PtRh3 (Cmmm), cell parameters taken from PtPd3 by PET-OMAD-S (machine-learned potential) (remark: without LO-TO splitting) → top zone-centre optical mode 204 cm^-1
In2Al2PAs3 (P3m1), (10-10) biaxial strain, ε∥ = +2.4%, ε⊥ = 0 by GGA-PBEsol (remark: without LO-TO splitting) → top zone-centre optical mode 393 cm^-1
Ni3Ge (P6_3/mmc) by r²SCAN (remark: without LO-TO splitting) → top zone-centre optical mode 302 cm^-1
rock salt gallium nitride by PET-MAD-S 1.6 (machine-learned potential) (remark: without LO-TO splitting) → top zone-centre optical mode 267 cm^-1 [experimental value: GaN (F-43m): highest zone-centre phonon = 552 cm⁻¹]
LuZr3In2 (P-3m1), cell parameters taken from HfZr3In2 by PET-OMat-S (machine-learned potential) (remark: without LO-TO splitting) → top zone-centre optical mode 196 cm^-1
Ba2RuAlO6 (Fm-3m) by HSE (remark: not the ground state; without LO-TO splitting) → top zone-centre optical mode 751 cm^-1
Ca3MoO6 (R3) by r²SCAN (remark: without LO-TO splitting) → top zone-centre optical mode 774 cm^-1
Y2CuGa3 (Cm) by GGA-PBEsol (remark: without LO-TO splitting) → top zone-centre optical mode 225 cm^-1
Ru2NiAl3 (P-3m1), at 7.5 GPa by r²SCAN (remark: without LO-TO splitting) → top zone-centre optical mode 386 cm^-1
AlB4N5 (R3m), at 10 GPa by r²SCAN (remark: without LO-TO splitting) → top zone-centre optical mode 1297 cm^-1
InGaP2 (P3m1), at 1 GPa by GGA-PBEsol (remark: without LO-TO splitting) → top zone-centre optical mode 359 cm^-1 [experimental value: InGaP2 (alloy, F-43m) at ambient pressure: highest zone-centre phonon = 372 cm⁻¹ (infrared transmission)]
Al3GaP2As2 (Amm2), +0.8% uniaxial strain along [100] by GGA-PBEsol (remark: without LO-TO splitting) → top zone-centre optical mode 417 cm^-1